Computed values

LDA predicts that Pd6MnZr (space group P4/mmm, No. 123) has a lowest optical phonon at the zone centre (negative if imaginary) of 108.5 cm⁻¹.
LDA gives GaCoMoC (space group P-3m1, No. 164) (remark: doubtful: it includes the strain energy of another functional's geometry) a formation energy of -0.11 eV per atom.
r²SCAN gives IrNi6Ag (space group P4/mmm) a formation energy of 0.12 eV per atom.
GGA-PBEsol gives matlockite-type BaFI (space group P4/nmm, No. 129) a static dielectric constant of 9.8. When BaFI (P4/nmm) is measured, the static permittivity is 8.8.
TM gives VNbO4 (space group Pmn21, No. 31) a magnetic moment of 0.33 μB per atom.
HSE predicts that Mn6S4SeTe (space group Cm) (+1.5% uniaxial strain along [001], other dimensions held) (remark: not the ground state) has a mean distance to the nearest neighbour of 2.502 Å, a shortest distance from Se to its first shell of neighbours of 2.592 Å and a longest distance from Se to its first shell of neighbours of 2.604 Å.
HSE predicts that NiCoVSi3 (space group R3m, No. 160) (+2.25% uniaxial strain along [1-100]) has a theoretical band gap of 0.25 eV.
HSE predicts that FeW3S4 (space group P-1, No. 2) has a magnetic moment of 0.50 μB per atom.
r²SCAN predicts that Ba2YInAg2S2Se4 (space group C2/m) has a volume of 25.8 Å³ per atom.
HSE gives Cd3HgTe4 (space group Fmm2) (+1.5% uniaxial strain along [110], other dimensions held) an electron effective mass of 0.07 electron masses.
GGA-PBEsol gives SrHF (space group P4/nmm, No. 129) a shear modulus (Hill average) of 30.24 GPa, a Young's modulus (Hill average) of 76.12 GPa, an elastic constant C11 of 93.79 GPa, an elastic constant C12 of 34.09 GPa and an elastic constant C13 of 31.18 GPa.
GGA-PBEsol predicts that YLaO3 (space group Imma, No. 74) (-1% biaxial strain in the (100) plane) has a theoretical smallest direct gap of 3.914 eV.
GGA-PBEsol gives MnRh2SeO8 (space group P2/m) (on the lattice of MnRh2TeO8) a magnetic moment of 0.17 μB per atom.
HSE predicts that Tl4CdHgSi2S8 (space group P-42m) (remark: doubtful) has an extinction coefficient at 589 nm of 0.009.
DD-PBE0 gives monoclinic NbAlO4 (+0.75% uniaxial strain along [010]) a theoretical smallest direct gap of 6.286 eV.
MACE-MPA-0 (machine-learned potential) gives NiY5S4 (space group I4/m, No. 87) a bulk modulus of 78 GPa.